Experiment gives SrNbO3 (Pnma) a volume of 13.07 Å³/atom (diffraction). With PBEsol, we obtain for cubic perovskite SrNbO3 [Pm-3m] a cell volume per atom of 12.9 Å³/atom.

Calculations on Hf1 N2 Nb1 [P4/mmm] with PBE yield a cell volume per atom of 11.2 Å³/atom.

With PET-OMat-S (machine-learned potential), we obtain for Mo2 O6 Rb1 Y1 [P4/mmm] a cell volume per atom of 13.2 Å³/atom.

With PET-OMat-S (machine-learned potential), we obtain for C1 N2 Nb1 Ta2 [Cm] (Cm-ordered, unlike-pair fraction 44%) a cell volume per atom of 11.8 Å³/atom.

With PBEsol+D3, we obtain for MgCdS2 [P3m1] a cell volume per atom of 23.0 Å³/atom.

Calculations on Al3 N7 Sc4 [R-3m] (biaxially strained by -4.5% in the (0001) plane) with PET-MAD-S 1.6 (machine-learned potential) yield a cell volume per atom of 9.2 Å³/atom.

Calculations on Nb3TaCo12 [R-3m] with LDA yield a cell volume per atom of 11.2 Å³/atom.

With r²SCAN, we obtain for Ge1 N8 Si5 [Cc] (biaxially strained by +2% in the (001) plane) a cell volume per atom of 11.0 Å³/atom.

With PBE, we obtain for Co2NiSn2S2 [C2/m] a cell volume per atom of 16.2 Å³/atom.

Calculations on Ba1 O6 Pb1 Ti2 [Pmm2] (biaxially strained by +3% in the (100) plane) with r²SCAN (remark: doubtful: it relaxed to a cell whose proportions differ from the given one's by over 8%) yield a cell volume per atom of 13.4 Å³/atom.

As measured, unstrained SnS (Pnma) has a volume of 24.31 Å³/atom (diffraction). Calculations on β-SnS [Cmcm] (-2.4% uniaxial strain along [001]) with rev-vdW-DF2 yield a cell volume per atom of 23.9 Å³/atom.

Calculations on Al1 In1 O3 [R32] with r²SCAN yield a cell volume per atom of 10.6 Å³/atom.

Measurements on unstrained WS2 (P63/mmc) find a volume of 17.68 Å³/atom (diffraction). Calculations on tungsten(IV) sulfide [P63/mmc] (ε_[1-100] = +1.5%, uniaxial) with LDA yield a cell volume per atom of 17.0 Å³/atom.

Calculations on C1 Hf1 N2 Ti2 [C2/c] with PBEsol yield a cell volume per atom of 10.3 Å³/atom.

With PBE, we obtain for Ta2TiCN2 [Cm] a cell volume per atom of 11.4 Å³/atom.

With SevenNet-l3i5 (machine-learned potential), we obtain for As1 Bi1 Cu2 Mn2 [P4mm] a cell volume per atom of 16.8 Å³/atom.

Calculations on Ba1 O4 Pt1 Sr1 [I4mm] with MACE-MPA-0 (machine-learned potential) yield a cell volume per atom of 15.4 Å³/atom.

Calculations on SrCaCu2O4 [I4/mmm] (+0.5% biaxial strain in the (001) plane) with PW91 yield a cell volume per atom of 13.0 Å³/atom.

With PBE, we obtain for Sc3AlN4 [R-3m] a cell volume per atom of 10.7 Å³/atom.

Calculations on YSc6InN8 [C2/m] (-1.5% biaxial strain in the (001) plane) with PET-OMAD-S (machine-learned potential) yield a cell volume per atom of 11.5 Å³/atom.

With PBE+U, we obtain for Ca3 Ir1 Ni1 O6 [R-3c] a cell volume per atom of 12.3 Å³/atom.

With PET-MAD-S 1.6 (machine-learned potential), we obtain for Ga1 N3 Sc2 [P-3m1] a cell volume per atom of 10.6 Å³/atom.

In experiments on unstrained Co3 Ta1 (R-3m), the volume is 12.21 Å³/atom (diffraction). Calculations on Co3 Ta1 [R-3m] (ε_[0001] = +1.5%, uniaxial) with EAM (force field) yield a cell volume per atom of 12.3 Å³/atom.

Calculations on ZrTi3O8 [P2] with AM05 yield a cell volume per atom of 10.7 Å³/atom.

With PBEsol, we obtain for D019 Ti3Sn a cell volume per atom of 17.4 Å³/atom.

Calculations on Mg2 O1 S1 [P4/mmm] (biaxially strained by -1% in the (001) plane) with PET-MAD-S 1.6+D3(BJ) (machine-learned potential) yield a cell volume per atom of 13.4 Å³/atom.

As measured, ZrOs2 (P63/mmc) has a volume of 16.57 Å³/atom (diffraction). Calculations on C14 ZrOs2 with PBEsol yield a cell volume per atom of 16.4 Å³/atom.

With PET-MAD-S 1.6 (machine-learned potential), we obtain for Au1 F6 Na2 Y1 [Fm-3m] a cell volume per atom of 19.0 Å³/atom.

Calculations on Hf1 Pt6 Si6 [P6/mmm] (at a pressure of 10 GPa) with PBEsol yield a cell volume per atom of 14.6 Å³/atom.

With PET-MAD-S 1.6 (machine-learned potential), we obtain for NbPF [Cmmm] a cell volume per atom of 16.3 Å³/atom.

Measurements on Si3N4 (P63/m) find a volume of 10.39 Å³/atom (200 K, diffraction). With non-SCC DFTB (tight binding), we obtain for β-trisilicon tetranitride a cell volume per atom of 10.5 Å³/atom.

With r²SCAN, we obtain for Al1 Ga1 In2 P4 [P-4m2] (biaxially strained by -1% in the (001) plane) a cell volume per atom of 22.7 Å³/atom.